Simulation summary

Task: estimate the DFT (PBEsol) result for ordered AgIn0.5Al0.5Se2 (space group #82) (remark: without LO-TO splitting).
Answer: maximum zone-center phonon frequency (no LO-TO splitting) 339 cm^-1

Task: estimate the DFT (r2SCAN) result for KNa2Au3SbP (space group #160) (+0.8% (0001) biaxial strain) (remark: without LO-TO splitting).
Answer: maximum zone-center phonon frequency (no LO-TO splitting) 330 cm^-1

Task: estimate the DFT (PBEsol) result for HfPt2Au (space group #139) (+0.5% (001) biaxial strain).
Answer: cell volume per atom 16.4 Å3/atom

Task: estimate the PET-OMat-S (machine-learned potential) result for Zr3In (space group Pmmm).
Answer: heat of formation -0.19 eV per atom

Task: estimate the DFT (r2SCAN) result for YBiO4 (space group P2/c).
Answer: computed Eg^dir 1.246 eV

Task: estimate the r2SCAN+D3(BJ) result for Hg3Zn3Se2S2Te2 (space group #8).
Answer: conduction-band effective mass 0.06 m₀

Q: What does PET-OMat-S (machine-learned potential) give for KBaTa2O6 (space group #225)?
A: The compression modulus is 183 GPa.

Q: What does PBEsol+SOC give for GdSbO4 (space group #13)?
A: The net magnetic moment μ is 1.16 μB/atom.

Task: estimate the DFT (r2SCAN) result for RbZnSb (space group #194).
Answer: conduction-band effective mass 0.08 m₀

Task: estimate the hybrid DFT (HSE06) result for α-WO3 (space group #130).
Answer: computed Eg^dir 2.026 eV
As measured, WO3 (P21/c) has a smallest direct gap of 3.5 eV (direct optical gap, photoelectrochemical).

Q: What does r2SCAN+D3(BJ) give for PtSn2Se6 (space group #148)?
A: The hole effective mass mh* harmonically averaged over directions is 0.386 m₀, the Voigt–Reuss–Hill shear modulus is 21.80 GPa, the aggregate Young's modulus Y (VRH) is 54.04 GPa, the c11 is 127.2 GPa and the c12 is 30.26 GPa.

Task: estimate the TPSSh result for Ca4HgO5 (space group #87).
Answer: computed bandgap energy 1.93 eV

Q: What does DFT (PBEsol) give for Hf2Nb5 (space group R-3m)?
A: The compression modulus is 154 GPa.

Q: What does SG4 give for Ge7C3 (space group #44)?
A: The heat of formation is 0.53 eV per atom.

Task: estimate the DFT (PBEsol) result for CsSnTe2S (space group #1).
Answer: mean shortest distance from Te to any other atom 2.719 angstrom

Q: What does hybrid DFT (HSE06) give for ZrAgIn2 (space group #123)?
A: The compression modulus is 94 GPa.

Q: What does DFT (r2SCAN) give for anatase-type SnO2 (space group #141)?
A: The maximum zone-centre vibrational frequency of the computational cell is 753.0 cm^-1.

Q: What does vdW-DF2 give for MgGeN2 (space group #166) (remark: without LO-TO splitting)?
A: The maximum zone-center phonon frequency (no LO-TO splitting) is 835 cm^-1.

Task: estimate the DFT (PBEsol) result for Ba6Te2S3Se (space group #5).
Answer: hole effective mass mh* harmonically averaged over directions 0.506 m₀, Voigt–Reuss–Hill shear modulus 21.91 GPa, aggregate Young's modulus Y (VRH) 55.30 GPa, isotropic Poisson ratio (VRH) 0.262 and vL (polycrystal) 3.732 km/s

Q: What does DFT (LDA) give for ordered Sn0.25Ge0.125Si0.625 (space group #35) (remark: without LO-TO splitting)?
A: The maximum zone-center phonon frequency (no LO-TO splitting) is 461 cm^-1.

Task: estimate the GFN1-xTB (tight binding) result for GaAlP2 (space group P-4m2) (+0.5% biaxial strain in the (001) plane).
Answer: cell volume per atom 22.0 Å3/atom

Q: What does DFT (r2SCAN) give for CuGaI4 (space group I-4) (at 1 GPa)?
A: The wavenumber of the lowest-lying optical phonon at the Brillouin zone centre (negative if imaginary) is 45.95 cm^-1.

Task: estimate the HSE06@PBE result for hexagonal Li3P (at p = 9 GPa).
Answer: computed bandgap energy 1.05 eV

Task: estimate the DFT (r2SCAN) result for SrMgZn2F8 (space group #65) (+1.6% (001) biaxial strain).
Answer: cell volume per atom 13.3 Å3/atom

Task: estimate the PET-OMAD-S (machine-learned potential) result for Cu6In2N (space group Fm-3m).
Answer: cell volume per atom 12.9 Å3/atom

Task: estimate the MS1 result for Tl2NiBr5 (space group #107).
Answer: computed bandgap energy 0.71 eV

Q: What does DFT (r2SCAN) give for CaLaRu2Sn2 (space group #99) (+4.5% (001) biaxial strain)?
A: The average DOS within approximately ±0.2 eV of the Fermi level is 0.549 states/eV per atom, the total energy per atom referenced to zero strain is 53.16 meV atom⁻¹ and the mean in-plane stress σ∥ (positive = tensile) is 7.298 GPa.

Q: What does PET-OMat-S (machine-learned potential) give for Ba5Ta4O15 (space group #164) (uniaxially strained by -1.6% along [1-100])?
A: The wavenumber of the lowest-lying optical phonon at the Brillouin zone centre (negative if imaginary) is 56.82 cm^-1.

Q: What does PET-OMAD-S (machine-learned potential) give for Cd3BeS3Te (space group #156)?
A: The cell volume per atom is 24.1 Å3/atom.

Task: estimate the DFT (PBEsol) result for TaWVC3 (space group #146).
Answer: heat of formation -0.19 eV per atom

Q: What does hybrid DFT (HSE06) give for B4P3Sb (space group #38) (uniaxially strained by +0.75% along [100])?
A: The computed Eg^dir is 1.246 eV.

Q: What does PBEsol+U give for defect chalcopyrite ZnIn2Te4?
A: The computed bandgap energy is 0.86 eV.
Experiment gives it a band gap of 1.4 eV (roughly, a direct gap, at an unstated temperature, by optical absorption).